With GGA-PBE, we obtain for orthorhombic TaNbRu5Co (Immm, #71) a lowest ω_opt(Γ) (< 0 if imaginary) of 65.77 cm^-1.
With GGA-PBEsol, we obtain for cubic Ca3PBi (Pm-3m, #221) a lowest ω_opt(Γ) (< 0 if imaginary) of 19.53 cm^-1.
With PBE+D3(BJ), we obtain for trigonal Se (P3221, #154) (under biaxial strain of -1.2% in the (10-10) plane) a cell parameter along the c axis of 5.070 Å, a ρ of 5.420 g/cc, a mean NN distance of 2.437 Å, a shortest bond length from Se to its first coordination sphere of 2.435 Å, a d_max from Se to its first coordination shell of 2.441 Å and a strain perpendicular to the (10-10) plane of 1.662 %. Experimentally, unstrained Se (hexagonal A8, P3121) has a = 4.366, c = 4.954 Å. Experimentally, unstrained Se (α, blue, hexagonal, P3121) has a density of 4.79 g/cm³ (293 K).
With GGA-PBEsol, we obtain for cubic AgRu3 (Pm-3m, #221) (at the lattice parameters of Ru3Rh) (remark: without LO-TO splitting) a top zone-centre optical mode of 251 cm^-1.
Calculations on a sheet of BSb with GGA-PBEsol yield a calculated band-gap energy of 0.33 eV.
Calculations on NaSr2CBr (P4mm) with GGA-PBE yield an atomic volume of 30.9 Å^3/atom.
Calculations on rhombohedral Si7C3Ge4 (R3m, #160) (under biaxial strain of -2% in the (0001) plane) with GGA-PBE (remark: doubtful) yield a strain-induced change in total energy of 5.763 meV atom⁻¹.
Calculations on hexagonal TaNbP2 (P-6m2, #187) (pressurized to 4 GPa) with PBE+rVV10L yield an atomic volume of 15.6 Å^3/atom.
With SevenNet-0 (machine-learned potential), we obtain for Sc2LuAlO6 (R3) an elastic stiffness constant C44 of 85.35 GPa, a Voigt-Reuss-Hill Poisson ratio ν_VRH of 0.304, an aggregate compressional wave velocity V_P of 7.182 km s⁻¹, a transverse elastic wave velocity in the polycrystal of 3.808 km s⁻¹ and an elastic Debye temperature θ_D of 561.1 K.
Calculations on monoclinic Cu6S2HCl (C2, #5) with GGA-PBE yield a CBM effective mass of 0.28 m0.
Calculations on trigonal Cd3Hg3Be5ZnS12 (P31m, #157) (under biaxial strain of -1.5% in the (0001) plane) with r²SCAN yield an atomic volume of 19.7 Å^3/atom.
Calculations on orthorhombic Sn2GeSi (Pmm2, #25) with GGA-PBEsol yield a unit-cell edge length a of 4.229 Å, a unit cell dimension b of 4.284 Å, a cell parameter along the c axis of 6.090 Å, a ρ of 5.089 g/cc and a mean NN distance of 2.551 Å.
With rev-vdW-DF2, we obtain for InCuO (Pma2) a unit-cell edge length a of 6.489 Å, a unit cell dimension b of 3.773 Å, a cell parameter along the c axis of 8.641 Å, a ρ of 6.104 g/cc and a mean NN distance of 1.974 Å.
Calculations on tetragonal Ba2TiTe4 (I4/mmm, #139) with WC yield a calculated band-gap energy of 0.00 eV.
Calculations on zinc-blende AlP (F-43m, #216) with MACE-MPA-0 (machine-learned potential) yield an atomic volume of 20.7 Å^3/atom.
Calculations on Na4SSe (P4/mmm) (+1% biaxial strain in the (001) plane) with PET-MAD-S 1.6 (machine-learned potential) (remark: without LO-TO splitting) yield a top zone-centre optical mode of 238 cm^-1.
With r²SCAN, we obtain for orthorhombic MnFePd3Ni3 (Pmmm, #47) a unit-cell edge length a of 3.685 Å, a unit cell dimension b of 3.737 Å, a cell parameter along the c axis of 7.490 Å, a ρ of 9.759 g/cc, a mean NN distance of 2.559 Å and a shortest bond length from Mn to its first coordination sphere of 2.624 Å.
Calculations on trigonal TaW2CN2 (P3m1, #156) with MACE-MPA-0 (machine-learned potential) yield an atomic volume of 10.4 Å^3/atom.
With PET-OMAD-S (machine-learned potential), we obtain for trigonal MgHg2Te3 (P3m1, #156) an atomic volume of 34.2 Å^3/atom.
Calculations on orthorhombic SnMoSe4 (Pmma, #51) (pressurized to 2 GPa) with optB88-vdW (remark: doubtful) yield a DOS within ~0.4 eV of E_F of 0.413 states/eV per atom.
Calculations on a sheet of SnTe (+1.5% uniaxial strain in its plane, at right angles to a shortest lattice vector) with RPBE (remark: doubtful: the k-points may have missed a band edge, or a crossing of bands) yield a conduction band minimum below the vacuum level of 3.23 eV.
Calculations on tetragonal NaLaRu2O6 (P4/mmm, #123) with GGA-PBE yield a unit-cell edge length a of 3.972 Å, a cell parameter along the c axis of 7.727 Å, a ρ of 6.268 g/cc and a mean NN distance of 2.105 Å.
With PET-OMAD-S (machine-learned potential), we obtain for ZnS (P63mc) (started as P63mc (form 1)) an atomic volume of 19.2 Å^3/atom. As measured, ZnS (16-layer polytype, P63mc) has a volume of 19.78 Å³/atom (diffraction).
Calculations on rhombohedral La2PbHfO6 (R-3, #148) with GGA-PBE yield a CBM effective mass of 2.11 m0.